Calculated properties

At the r²SCAN level, Ag4Zn2TiGeS8 (space group C2, monoclinic) shows a calculated band-gap energy of 1.67 eV.
According to B3LYP, PdSe6Br2 (space group P-1) has a calculated band-gap energy of 1.84 eV.
According to r2SCAN+D3(BJ), C10H10Cl4N2Pt (space group C2/m, monoclinic) has a calculated band-gap energy of 0.97 eV.
At the vdW-DF-cx level, Rb2Sn3Te5 (space group C2/m, monoclinic) shows a calculated band-gap energy of 0.00 eV.
According to r2SCAN-L, MoIr3 (space group P63/mmc, hexagonal) (+1.5% uniaxial strain along [1-100]) has a calculated band-gap energy of 0.00 eV.
According to B3PW91, Mg8TiSi3S16 (space group Pm, monoclinic) has a calculated band-gap energy of 3.54 eV.
According to DD-PBE0, CTe2 (space group Pbcn, orthorhombic) (+2.4% biaxial strain in the (001) plane, other dimensions held) has a calculated band-gap energy of 2.13 eV.
At the HSE06 level, Mn2AuCuN (space group P4/mmm, tetragonal) shows a calculated band-gap energy of 0.00 eV.
According to HSE06, ordered Cd0.4Zn0.6Se (space group I-4m2, tetragonal) (+1.2% biaxial strain in the (001) plane) has a calculated band-gap energy of 1.85 eV.
According to HSE06, Sc5Sb4Te (space group I4/m) has a calculated band-gap energy of 0.00 eV.
In the lab, unstrained NbRu3 (phase not stated) shows a band gap of 0 eV (a metal, no gap). According to r²SCAN, NbRu3 (space group I4/mmm, tetragonal) (on the lattice of NbAl3) has a calculated band-gap energy of 0.00 eV.
According to HSE06, Mo2TaV3C4 (space group P-3m1) has a calculated band-gap energy of 0.00 eV.
At the DD-RSH-CAM level, Sn2SBr2 (space group R-3m, rhombohedral) shows a calculated band-gap energy of 1.36 eV.
In the lab, Co (P63/mmc) shows a band gap of 0 eV (a metal, no gap). According to r2SCAN-L, Co (space group Pm-3n, cubic) has a calculated band-gap energy of 0.00 eV.
According to HSE06@PBE, Rb2Pt3S4 (space group Fmmm, orthorhombic) (-2% biaxial strain in the (001) plane) has a calculated band-gap energy of 2.34 eV.
At the HSE06 level, Ga3Al2P4As (space group R3m) shows a calculated band-gap energy of 1.96 eV.
According to LDA, GeSb2 (space group Pbam, orthorhombic) has a calculated band-gap energy of 0.00 eV.
At the MS-PBEl level, Sr6Pt2Au (space group P-31m, trigonal) (-1.2% biaxial strain in the (0001) plane) shows a calculated band-gap energy of 0.00 eV.
At the r²SCAN level, Ge2Si7C3 (space group Cm, monoclinic) shows a calculated band-gap energy of 0.00 eV.
At the HSE06+D3(BJ) level, C6H16Al2Cl4N2 (space group P-1) (at 1.5 GPa) (remark: doubtful: the cell isn't fully relaxed) shows a calculated band-gap energy of 7.04 eV.
According to HSE06+D3(BJ), C18H14O2S2 (space group P-1, triclinic) (at 2 GPa) has a calculated band-gap energy of 1.15 eV.
Experimentally, AlH3 (R-3c) at ambient pressure has an optical gap of 3.72 eV (powder, UV-vis diffuse reflectance absorption edge). According to HSE06@PBE, alpha-alane (AlH3) (at 20 GPa) has a calculated band-gap energy of 3.85 eV.
According to r2SCAN+rVV10, MnAlB (space group Cmmm) has a calculated band-gap energy of 0.00 eV.
According to HISS, PbNb6Se16 (space group Amm2, orthorhombic) has a calculated band-gap energy of 0.00 eV.